Calculated properties

Compound  Symmetry  System  Functional  Remark  Result  measured
YNi4Sn6  I-42m  (001) surface, 4.6 Å film  r2SCAN meta-GGA  -  mean distance to the nearest neighbour 2.635 Å; distance between the film's outermost nuclei 4.047 Å; shortest distance between two atoms 2.571 Å  -
Ta2RuCo5  Cmmm, No. 65  Nb substitutional on Ta, sublattice concentration 1/8  HSE06 hybrid DFT  -  substitution energy 0.33 eV  -
MgCdZn4O6  Pm, No. 6  neutral O vacancy defect (site 4 of 6), 24 atoms per supercell, pure elements as reference  r2SCAN meta-GGA  -  formation energy 2.81 eV  -
silicon(IV) oxide (SiO2)  Ibam, No. 72  Cu substitutional on Si (site 1 of 2), sublattice concentration 1/12  DFT (PBEsol)  -  calculated widest gap near the Fermi level 4.352 eV; calculated gap between filled and empty levels 0.399 eV  undoped SiO2 (amorphous, fused silica): band gap 8.9 eV
barium zinc oxide (BaZnO2)  Pna21, No. 33  (110) slab, 9.6 Å thin film  DFT (PBEsol)  -  surface energy 0.66 J/m2  -
In3Ga2AsSb4  Imm2, No. 44  -  MACE-MPA-0+D3(BJ) (machine-learned potential)  -  elastic Debye temperature 203.2 K  -
CaCrO3  Pnma  (001) surface, 10.5 Å film  HSE06 hybrid DFT  not the ground state; doubtful  calculated band gap 0.50 eV  -
MoWS2Te2  P-6m2, No. 187  neutral W vacancy defect, simulation box of 24 atoms  r2SCAN+rVV10  doubtful: the moment doesn't fit the electron count, so bands are partly filled on this k-mesh  calculated gap between filled and empty levels 0.000 eV  -
Au7Zn  Fm-3m, No. 225  Ga substitutional on Zn, sublattice concentration 1/4  MS-B86bl  -  density of states within about 0.4 eV of the Fermi level 0.319 states/eV per atom  -
Rb2Ag2GeS4  C2/c, No. 15  -  HSE06 hybrid DFT  -  lattice constant a 7.686 Å; lattice constant b 22.51 Å; lattice constant c 6.399 Å  -
Li5NBr2  Immm, No. 71  Se substitutional on Br, sublattice concentration 1/8  DFT-LDA  -  net spin moment of the cell 1.003 μB; largest spin moment on one atom 0.221 μB  -
NpOSe  P4/nmm  -  PBEsol+U+D3(BJ)  doubtful  density of states within about 0.4 eV of the Fermi level 0.826 states/eV per atom; spin polarisation near the Fermi level 65.99 %  -
magnesium telluride (MgTe)  Pmmn, No. 59  (010) slab, 7.0 Å thin film  SCAN+rVV10  doubtful: it includes the strain energy of another functional's geometry  surface energy 0.35 J/m2  -
MgCd2Zn3S6  Cm, No. 8  -  DD-RSH-CAM  -  calculated widest gap near the Fermi level 3.619 eV; calculated gap between filled and empty levels 3.619 eV  -
lutetium disilicate (Lu2Si2O7)  C2/m, No. 12  Cr substitutional on Si, sublattice concentration 1/6  DD-RSH-CAM  -  calculated widest gap near the Fermi level 7.483 eV; calculated gap between filled and empty levels 7.483 eV; net spin moment of the cell 2 μB; largest spin moment on one atom 1.747 μB  undoped Lu2Si2O7 (C2/m): optical gap 7.15 eV (10 K, exciton peak in synchrotron VUV luminescence excitation)
Y2ScAg  P4/mmm, No. 123  -  SevenNet-0 (machine-learned potential)  -  lowest optical phonon at the zone centre (negative if imaginary) 71.05 cm⁻¹  -
Sc2PtSn  P21/m, No. 11  (010) slab, 8.8 Å thin film  r2SCAN meta-GGA  -  surface energy 1.39 J/m2  -
AgAl6  R-3m  Cd substituting for Ag, 1 in 4  r2SCAN meta-GGA  -  lattice constant a 2.858 Å; lattice constant c 48.36 Å; mean distance from the doped site to its 12 nearest neighbours 2.883 Å; change in volume per atom 1.062 %  -
Pd5AgSi  P4/mmm, No. 123  Ni substitutional on Pd (12-fold site), sublattice concentration 1/20  SevenNet-l3i5 (machine-learned potential)  -  substitution energy 0.74 eV  -
Ca4AgPd3Zn2  C2, No. 5  -  HSE06 hybrid DFT  -  volume 22.4 Å³/atom  -
K2TeSe3  P21/c, No. 14  (001) slab, 12.5 Å thin film  DFT (PBEsol)  -  surface energy 0.12 J/m2  -
bismuth orthotantalate (BiTaO4)  Cm, No. 8  (010) slab, 7.9 Å thin film  r2SCAN meta-GGA  -  ionization potential 6.77 eV  -
FeCoNi4  Pm, No. 6  -  BEEF-vdW  -  magnetic moment 1.14 μB/atom  -
Ba2HfNbO6  Fm-3m, No. 225  -  r2SCAN meta-GGA  -  Poisson's ratio (Hill average) 0.268; longitudinal speed of sound in a polycrystal 6.427 km/s; transverse speed of sound in a polycrystal 3.619 km/s; elastic Debye temperature 496.2 K  -